Calculated properties

| Compound | Symmetry | System | Method | Remark | Result | expt. |
|---|---|---|---|---|---|---|
| Ag2 Au2 O4 Pb1 Sn1 | C2 | -1% biaxial strain in the (001) plane | DFT-r2SCAN | - | cell volume per atom 17 Å^3/atom | - |
| TeSe3O8 | Ama2 | - | HSE06+D3(BJ) | - | calculated bandgap 4.7 eV | - |
| Au2 Ti1 | P4/nmm | - | r2SCAN+rVV10 | - | DOS near E_F (about ±0.2 eV) 0.430 states/eV per atom | - |
| F2 Fe1 O2 Sr2 | I4/mmm | -1.2% uniaxial strain along [110] | TM | - | DOS near E_F (about ±0.2 eV) 0.222 states/eV per atom; spin polarization ratio near the Fermi energy -70.86 %; max. atomic spin moment m_s 3.153 μB | - |
| paratellurite (TeO₂) | - | +1.2% uniaxial strain along [100] | DFT-HSE06 | - | calculated minimum direct energy gap 4.226 eV | unstrained TeO2 (alpha-TeO2 (paratellurite), P41212): smallest direct gap = 3.79 eV (powder, diffuse reflectance spectroscopy) |
| Ba2 Cu3 O5 | Cmmm | - | DFT-HSE06 | - | formation enthalpy -1.3 eV atom⁻¹ | - |
| Na2ScInBr6 | R3 | - | PET-MAD-S 1.6 (machine-learned potential) | - | Hill shear modulus 6.74 GPa; polycrystalline Young's modulus (Hill) 17.91 GPa; elastic stiffness c11 25.91 GPa; elastic stiffness c12 14.22 GPa; elastic stiffness c13 12.93 GPa; elastic stiffness c33 24.83 GPa | - |
| Fe1 O1 Pd1 Te1 | P4/nmm | at 3 GPa | mBEEF | doubtful: it relaxed to a cell whose proportions differ from the given one's by over 8% | total magnetic moment per atom 1.1 μ_B/atom | - |
| Cd1 S2 Se1 Zn2 | C222 | +0.5% biaxial strain in the (001) plane | DFT-r2SCAN | without LO-TO splitting | highest-frequency Γ mode without LO–TO splitting 314 cm^-1 | - |
| C1 Ga1 Zr2 | R3̄m | - | HSEsol | - | calculated bandgap 0.0 eV | - |
| Br1 Cu1 Ga2 S3 | Cm | - | DFT-PBEsol | - | Hill shear modulus 24.90 GPa; polycrystalline Young's modulus (Hill) 63.25 GPa; Poisson's ratio from the Hill-averaged bulk and shear moduli 0.270; polycrystalline longitudinal sound velocity 4.309 km/s; aggregate shear-wave velocity V_S 2.418 km/s; θ_D^el 289.8 K | - |
| w-BN | P6₃mc | +1.2% uniaxial strain along [11-20] | DFT-r2SCAN | - | a 2.551 Å; cell length c 4.209 Å; density 3.451 g/cm^3; average nearest-neighbour interatomic distance 1.562 Å; minimum distance from B to its nearest neighbors 1.562 Å; longest B–neighbour distance in the first coordination sphere 1.577 Å | unstrained BN (wurtzite (B4), P63mc): a = 2.55, c = 4.215 Å (X-ray powder diffraction); unstrained BN (wurtzite, P63mc): density = 3.48 g/cm³ (300 K) |
| Ge1 K4 Se2 Sn1 Te2 | Pm | - | BLYP | doubtful: it includes the strain energy of another functional's geometry | formation enthalpy -0.9 eV atom⁻¹ | - |
| Cu1 Se4 W1 | P2/c | - | DFT-r2SCAN | - | calculated bandgap 0.0 eV | - |
| F | Fmmm | at 3 GPa | DFT (LDA) | - | frequency of the lowest Γ-point optical mode (negative values denote imaginary frequencies) -79.51 cm^-1 | - |
| ScZrP2 | P4/mmm | - | BEEF-vdW | - | formation enthalpy -1.4 eV atom⁻¹ | - |